First-principles data

We ran r2SCAN+D3(BJ) on a S atom occupying a N lattice site (SN) (site 1 of 3) in triclinic Zr7C2N5 (#2) (1 out of 10) and found that its density of states N(E) averaged over approximately E_F ± 0.4 eV is 0.295 states/eV per atom. We ran MACE-MPA-0+D3(BJ) (machine-learned potential) on Cl substituting for Te (site 1 of 5) in CdHg5SeTe5 (P1) (1 in 10) and found that its substitutional energy is -0.65 eV. We ran TASK on La4HfAs5 (I4) and found that its density of states N(E) averaged over approximately E_F ± 0.2 eV is 0.199 states/eV per atom. We ran DFT (PBEsol) on orthorhombic SrAsF (#63) (remark: doubtful: it relaxed to a cell whose proportions differ from the given one's by over 8%) and found that its V/N is 20.1 Å³/atom. When orthorhombic SiGe3C4 (#38) is calculated with N12, the polycrystalline longitudinal sound velocity is 8.441 km s⁻¹, the polycrystalline shear wave velocity is 5.124 km s⁻¹ and the Debye temperature from elastic wave velocities is 740.4 K. When a P atom occupying a N lattice site (PN) (next to 1 In, 2 Sc and 3 Y) in monoclinic In2Sc3Y3N8 (#10) (1 out of 16) is calculated with r2SCAN+D3(BJ)-ATM, the substitutional energy is 2.56 eV. In the lab, PtO2 (P-3m1) shows a band gap of 1.8 eV (nanostructure, quoted from Jin et al.). We ran r2SCAN meta-GGA on the (001) surface of beta-PtO2 (Pnnm) (4.7 Å film) and found that its computed bandgap energy is 0.00 eV. We ran SevenNet-l3i5 (machine-learned potential) on hexagonal PbKP (#186) and found that its V/N is 34.4 Å³/atom.